tetragonal TiFe2In (P4/mmm, tetragonal) / DFT-r2SCAN (remark: doubtful) / elastic modulus C12: 93.90 GPa / elastic modulus C13: 66.30 GPa / elastic modulus C33: 189.8 GPa / elastic modulus C44: 69.81 GPa / highest spin magnetic moment among all atomic sites: 2.645 μ_B / Poisson's ratio νH in the Hill approximation: 0.261
tetragonal MnFe2Cd (P4/mmm, tetragonal) / DFT-r2SCAN / elastic modulus C12: 86.79 GPa / elastic modulus C13: 77.14 GPa / elastic modulus C33: 139.9 GPa / elastic modulus C44: 59.29 GPa / highest spin magnetic moment among all atomic sites: 3.785 μ_B / orbital moment of the most magnetic element: -0.004 μ_B
cubic ScIrCoGe (F-43m, cubic) / DFT-r2SCAN / elastic modulus C12: 142.7 GPa / elastic modulus C44: 78.04 GPa / highest spin magnetic moment among all atomic sites: 1.310 μ_B / Poisson's ratio νH in the Hill approximation: 0.337 / polycrystalline longitudinal sound velocity: 4.945 km/s / aggregate shear-wave velocity VS: 2.454 km/s
cubic TiTaFeCo (F-43m, cubic) / DFT-r2SCAN / elastic modulus C12: 123.3 GPa / elastic modulus C44: 81.89 GPa / highest spin magnetic moment among all atomic sites: 1.443 μ_B / Poisson's ratio νH in the Hill approximation: 0.299 / polycrystalline longitudinal sound velocity: 5.385 km/s / aggregate shear-wave velocity VS: 2.884 km/s
MnRu2Co (I4/mmm) / DFT-PBEsol (remark: not the ground state) / elastic modulus C12: 203.0 GPa / elastic modulus C13: 210.5 GPa / elastic modulus C33: 401.9 GPa / elastic modulus C44: 232.8 GPa / highest spin magnetic moment among all atomic sites: 1.313 μ_B / Poisson's ratio νH in the Hill approximation: 0.246
rhombohedral Nb2Co3Zn2 (R-3m, rhombohedral), spins ferromagnetic / DFT-PBEsol / elastic modulus C12: 142.2 GPa / elastic modulus C13: 102.4 GPa / elastic modulus C33: 260.1 GPa / elastic modulus C44: 23.35 GPa / Poisson's ratio νH in the Hill approximation: 0.382 / polycrystalline longitudinal sound velocity: 5.134 km/s
trigonal Fe2In (P-3m1, trigonal), on the lattice of Fe2Al / DFT-r2SCAN / elastic modulus C12: 212.2 GPa / elastic modulus C13: 160.7 GPa / elastic modulus C33: 540.7 GPa / elastic modulus C44: 92.62 GPa / highest spin magnetic moment among all atomic sites: 2.546 μ_B / Poisson's ratio νH in the Hill approximation: 0.343
cubic cobalt metal (Co) (Fm-3m, cubic) / vdW-DF-cx / elastic modulus C12: 188.1 GPa / elastic modulus C44: 160.1 GPa / highest spin magnetic moment among all atomic sites: 1.606 μ_B / Poisson's ratio νH in the Hill approximation: 0.292 / polycrystalline longitudinal sound velocity: 6.375 km/s / aggregate shear-wave velocity VS: 3.456 km/s; vs measured: C12 = 160 GPa (298 K), C44 = 92 GPa (298 K), Poisson's ratio = 0.337 (β (fcc), 298 K); Co (P63/mmc): transverse speed of sound = 3.1 km/s (293 K); Co (cubic close-packed (fcc), nanocrystalline, Fm-3m): ordered moment = 1.8 μB (film, 21.6 nm, for Co, 300 K, SQUID magnetometry); Co (fcc + hcp): longitudinal speed of sound = 5.749 km/s (polycrystal, cast, mixed 33% fcc and 67% hcp)
tetragonal FeRhPd2 (P4/mmm, tetragonal) / DFT-r2SCAN / elastic modulus C12: 192.5 GPa / elastic modulus C13: 153.6 GPa / elastic modulus C33: 277.8 GPa / elastic modulus C44: 114.6 GPa / highest spin magnetic moment among all atomic sites: 3.430 μ_B / Poisson's ratio νH in the Hill approximation: 0.313
tetragonal CuCo2Ni (I-4m2, tetragonal) / DFT (LDA) / elastic modulus C12: 200.8 GPa / elastic modulus C13: 206.8 GPa / elastic modulus C33: 325.1 GPa / elastic modulus C44: 151.5 GPa / highest spin magnetic moment among all atomic sites: 1.577 μ_B / magnetocrystalline anisotropy K per atom (K > 0 for an easy axis): -0.013 meV per atom
cubic FeRu2Ga (Fm-3m, cubic), at 6 GPa / DFT-r2SCAN / elastic modulus C12: 211.9 GPa / elastic modulus C44: 166.3 GPa / highest spin magnetic moment among all atomic sites: 2.967 μ_B / Poisson's ratio νH in the Hill approximation: 0.297 / polycrystalline longitudinal sound velocity: 6.415 km/s / aggregate shear-wave velocity VS: 3.449 km/s
inverse Heusler Fe2CoSi / DFT-PBEsol / elastic modulus C12: 210.5 GPa / elastic modulus C44: 156.4 GPa / highest spin magnetic moment among all atomic sites: 2.622 μ_B / Poisson's ratio νH in the Hill approximation: 0.317 / polycrystalline longitudinal sound velocity: 7.030 km/s / aggregate shear-wave velocity VS: 3.640 km/s
tetragonal MnPt2Co (I4/mmm, tetragonal) / DFT-PBEsol (remark: not the ground state) / elastic modulus C12: 176.6 GPa / elastic modulus C13: 144.4 GPa / elastic modulus C33: 319.4 GPa / elastic modulus C44: 130.2 GPa / highest spin magnetic moment among all atomic sites: 3.173 μ_B / Poisson's ratio νH in the Hill approximation: 0.277
cubic ScIrCoSi (F-43m, cubic) / DFT-PBEsol / elastic modulus C12: 165.4 GPa / elastic modulus C44: 80.99 GPa / highest spin magnetic moment among all atomic sites: 0.917 μ_B / Poisson's ratio νH in the Hill approximation: 0.343 / polycrystalline longitudinal sound velocity: 5.493 km/s / aggregate shear-wave velocity VS: 2.684 km/s
FeCo2Ni (P4/mmm), on the lattice of WCo2Ni / DFT-r2SCAN / elastic modulus C12: 148.3 GPa / elastic modulus C13: 158.2 GPa / elastic modulus C33: 195.3 GPa / elastic modulus C44: 138.2 GPa / highest spin magnetic moment among all atomic sites: 2.980 μ_B / Poisson's ratio νH in the Hill approximation: 0.341
cubic MoMnIrGe (F-43m, cubic) / DFT-PBEsol (remark: doubtful) / elastic modulus C12: 197.3 GPa / elastic modulus C44: 120.2 GPa / highest spin magnetic moment among all atomic sites: 2.633 μ_B / magnetocrystalline anisotropy K per atom (K > 0 for an easy axis): 0.000 meV per atom / K_MCA (> 0 for an easy axis): 0.000 MJ/m³ / orbital moment of the most magnetic element: 0.056 μ_B
cubic MoMnFeZn (F-43m, cubic) / DFT-PBEsol / elastic modulus C12: 204.1 GPa / elastic modulus C44: 132.5 GPa / highest spin magnetic moment among all atomic sites: 0.721 μ_B / Poisson's ratio νH in the Hill approximation: 0.327 / polycrystalline longitudinal sound velocity: 6.300 km/s / aggregate shear-wave velocity VS: 3.196 km/s
HfFeIr2 (P4/mmm) / DFT-PBEsol / elastic modulus C12: 158.5 GPa / elastic modulus C13: 212.5 GPa / elastic modulus C33: 382.6 GPa / elastic modulus C44: 153.2 GPa / highest spin magnetic moment among all atomic sites: 1.933 μ_B / Poisson's ratio νH in the Hill approximation: 0.289
tetragonal RbMnS2 (I-4m2, tetragonal) / DFT-PBEsol (remark: not the ground state) / elastic modulus C12: 12.02 GPa / elastic modulus C13: 33.50 GPa / elastic modulus C33: 57.53 GPa / elastic modulus C44: 24.24 GPa / highest spin magnetic moment among all atomic sites: 3.539 μ_B / magnetocrystalline anisotropy K per atom (K > 0 for an easy axis): 0.020 meV per atom
tetragonal ZrFe2In (P4/mmm, tetragonal) / DFT (LDA) / elastic modulus C12: 123.9 GPa / elastic modulus C13: 143.4 GPa / elastic modulus C33: 238.9 GPa / elastic modulus C44: 90.94 GPa / highest spin magnetic moment among all atomic sites: 0.545 μ_B / magnetocrystalline anisotropy K per atom (K > 0 for an easy axis): -0.018 meV per atom
tetragonal ReCoIn (I4mm, tetragonal) / DFT-r2SCAN / elastic modulus C12: 107.6 GPa / elastic modulus C13: 151.6 GPa / elastic modulus C33: 245.7 GPa / elastic modulus C44: 80.82 GPa / highest spin magnetic moment among all atomic sites: 0.838 μ_B / Poisson's ratio νH in the Hill approximation: 0.322
tetragonal Ti2Cu2WRu3 (P4mm, tetragonal), on the lattice of Ta2Ti2WRu3 / DFT-r2SCAN (remark: doubtful) / elastic modulus C12: 32.46 GPa
VRuCoAl (P4mm), on the lattice of VRuCoGa / DFT-PBEsol / elastic modulus C12: 179.2 GPa / elastic modulus C13: 145.8 GPa / elastic modulus C33: 383.8 GPa / elastic modulus C44: 109.9 GPa / highest spin magnetic moment among all atomic sites: 0.666 μ_B / Poisson's ratio νH in the Hill approximation: 0.289
AlB2-type manganese diboride / DFT-r2SCAN (remark: not the ground state; doubtful) / elastic modulus C12: 194.2 GPa / elastic modulus C13: 20.17 GPa / elastic modulus C33: 151.3 GPa / Poisson's ratio νH in the Hill approximation: 0.189